First-principles data

| formula | space group | system | method | remark | mean atomic volume [A^3/atom] | experimental value |
|---|---|---|---|---|---|---|
| fcc Ar | Fm-3m | - | rVV10 | - | 35 | - |
| CrB-type tantalum monoboride | - | (001)-plane biaxial strain: +1% | r2SCAN | - | 11 | unstrained TaB (Cmcm): volume = 11.21 Å³/atom (diffraction) |
| magnesium zinc selenide (MgZnSe$_2$) | P1, triclinic | - | r2SCAN | - | 24 | - |
| B$_4$NP$_2$As | P3m1, trigonal | - | optB88-vdW | - | 11 | - |
| Sb$_4$S$_3$Se$_2$Te | P3m1, trigonal | under uniaxial strain of -1.5% in the [1$\bar{1}$00] direction | MACE-MPA-0+D3(BJ) (machine-learned potential) | - | 26 | - |
| scheelite-type potassium pertechnetate | - | - | PET-OMat-S (machine-learned potential) | - | 18 | volume = 16.99 Å³/atom (diffraction) |
| In$_6$Te$_2$Se$_3$S | P3m1, trigonal | - | r²SCAN+D3(BJ) | - | 31 | - |
| Ga$_4$Al$_2$As$_3$Sb$_3$ | P3m1, trigonal | - | r2SCAN | - | 26 | - |
| rocksalt lanthanum nitride | - | at a pressure of 3 GPa | revTPSS | - | 18 | LaN (Fm-3m) at ambient pressure: volume = 18.30 Å³/atom (diffraction) |
| C$_{22}$H$_{12}$S$_4$ | P$\bar{1}$, triclinic | at a pressure of 4 GPa | r²SCAN+D3(BJ) | doubtful: the cell isn't fully relaxed | 9 | C22H12S4 (P-1) at ambient pressure: volume = 10.92 Å³/atom (93 K, diffraction) |
| strontium calcium gallium phosphide (Sr$_2$CaGa$_2$P$_4$) | P1, triclinic | under uniaxial strain of +1% in the [100] direction | PBEsol | - | 24 | - |
| Al$_4$N$_2$AsSb | Pmm2, orthorhombic | - | TM | - | 16 | - |
| scandium silver tin sulfide (ScAgSnS$_4$) | Imma, orthorhombic | - | r2SCAN | - | 22 | - |
| barium strontium chloride (BaSrCl$_4$) | P4/mmm, tetragonal | (110)-plane biaxial strain: +0.8% | PBEsol | - | 30 | - |
| Cd4SnSe5 | I4/mmm | +1.5% uniaxial strain along [110] | BEEF-vdW | - | 25 | - |
| W$_2$Nb$_3$Ni intermetallic | Pmmm, orthorhombic | - | HSE06 | - | 16 | - |